Computed values

* WSe<sub>3</sub> (space group P4/nmm): WC (remark: doubtful) DOS within ~0.2 eV of E<sub>F</sub> 0.321 states/eV per atom
* La<sub>3</sub>Si<sub>2</sub> (space group P4/mbm), pressure: 4 GPa: DFT-LDA DOS within ~0.2 eV of E<sub>F</sub> 1.100 states/eV per atom
* Au<sub>3</sub>RbS<sub>2</sub> (space group C2/m), -0.75% [010] uniaxial strain: r²SCAN calculated bandgap 1.73 eV
* ZnTe (space group F-43m): GGA-PBEsol VRH Poisson's ratio 0.294, longitudinal sound velocity v<sub>l</sub> (polycrystalline) 3.802 km/s, speed of sound (shear waves, polycrystal) 2.053 km/s, Debye temperature (elastic) 224.8 K; vs expt.: Poisson's ratio 0.3 (isotropic average of measured elastic constants), longitudinal speed of sound 3.8 km/s (298 K), Debye temperature 225 K (from low-temperature elastic constants, on a single crystal)
* Ti<sub>2</sub>NiFeO<sub>6</sub> (space group R3), (0001) biaxial strain, ε = +2%: SevenNet-0 (machine-learned potential) energy difference ΔE with respect to the unstrained lattice 6.638 meV per atom, mean in-plane stress (negative in compression) 5.058 GPa
* Mo<sub>2</sub>Nb<sub>2</sub>SSe<sub>7</sub> (space group P3m1), (0001) biaxial strain, ε = +1%: DFT-LDA (remark: doubtful) DOS within ~0.4 eV of E<sub>F</sub> 0.385 states/eV per atom
* Sn<sub>4</sub>AuPd<sub>6</sub>Ag (space group P-3m1), pressure: 1.5 GPa: GGA-PBE (remark: doubtful) DOS within ~0.4 eV of E<sub>F</sub> 0.371 states/eV per atom
* In5P4As (space group I-4m2), -0.75% biaxial strain in the (001) plane: GFN1-xTB (tight binding) atomic volume 26.7 Å³ per atom
* Mo2Ni3Ag3 (space group Pm), +1.5% shear strain between [010] and [100]: GGA-PBEsol DOS within ~0.2 eV of E<sub>F</sub> 0.842 states/eV per atom, energy difference ΔE with respect to the unstrained lattice 0.539 meV per atom, τ 0.823 GPa
* Al<sub>3</sub>SbAs<sub>2</sub> (space group P3m1), (0001) biaxial strain, ε = -1.5%: GLLB-SC calculated minimum vertical band gap 1.473 eV
* Fe3Co2Mn (space group P-3m1), +2% biaxial strain in the (10-10) plane, other dimensions held: AM05 magnetic moment 2.20 μB per atom
* Ni<sub>2</sub>STe (space group R3m), (0001) biaxial strain, ε = -3.6%: PBE+D3(BJ) (0001) out-of-plane strain 5.322 %